Simulation summary

With GGA-PBE, we obtain for hexagonal Sm-Zn compound SmZn₃ (space group No. 194) (remark: 4f moments left out) a total magnetic moment per atom of 0.00 Bohr magnetons per atom. With r²SCAN, we obtain for Ca2Cu2ZnSi3 (space group Amm2) an atomic volume of 17.9 Å³ per atom. Calculations on tetragonal manganese iodide (MnI₂) (space group No. 137) (transition: Néel) with r2SCAN linear response, Monte Carlo yield a linear-response Néel temperature TN of 101 K. In the lab, MnI2 (CdI2 type, P-3m1) shows a Néel temperature of 3.4 K (helimagnetic order). Calculations on rhombohedral cesium potassium beryllium phosphide (Cs₂K₂BeP₂) (space group No. 166) with LAK yield a theoretical E_gap of 1.29 eV. Calculations on Sc2FeRu (space group I4/mmm) with r²SCAN yield a max. atomic moment of 2.84 μ_B, a saturation magnetization of 0.00 T, a magnitude of the spin polarization at the Fermi level of 0.0 % and a lowest energy among non-FM spin configurations, referenced to FM of -17.7 meV per magnetic atom. Calculations on rhombohedral Rb-Zn-Bi compound RbZn₄Bi₃ (space group No. 166) with GGA-PBE yield an E_f of -0.02 eV/atom. With GGA-PBE, we obtain for hexagonal sodium iodide (NaI) (space group No. 186) an atomic volume of 45.8 Å³ per atom. Experiment gives NaI (Fm-3m) a volume of 33.90 Å³/atom (diffraction). Calculations on cubic Li-Y-Mg compound LiYMg₂ (space group No. 225) with r²SCAN yield an atomic volume of 24.5 Å³ per atom. With r²SCAN, we obtain for orthorhombic lithium manganese oxide (Li₆Mn₂O₅) (space group No. 71) a max. atomic moment of 3.91 μ_B, a saturation magnetization of 0.00 T and a lowest energy among non-FM spin configurations, referenced to FM of -181 meV per magnetic atom. With GGA-PBE, we obtain for orthorhombic Tb-Ni-Ga compound Tb₃Ni₃Ga₂ (space group No. 63) an E_f of -0.55 eV/atom. With r2SCAN+D4, we obtain for hexagonal hafnium niobium iodide (HfNbI₆) (space group No. 189) a total magnetic moment per atom of 0.25 Bohr magnetons per atom. Calculations on Ca3La3Sb4 (space group I4mm) with r²SCAN yield a crystal density of 5.10 g/cm³ and a cohesive energy of the solid of 4.06 eV/atom. With rev-vdW-DF2, we obtain for Rb7I5 (space group R3m) an atomic volume of 65.5 Å³ per atom. With r2SCAN+D4, we obtain for anorpiment (As₂S₃) an E_exf per unit area of 15.7 meV/Å^2. With HSEsol, we obtain for triclinic Ba₃Cu₂Ge₇S₁₈ (space group No. 1) a total magnetic moment per atom of 0.00 Bohr magnetons per atom. With r²SCAN, we obtain for ReFeP (space group Pnma) a G of 176 GPa and an elastic modulus of 445 GPa.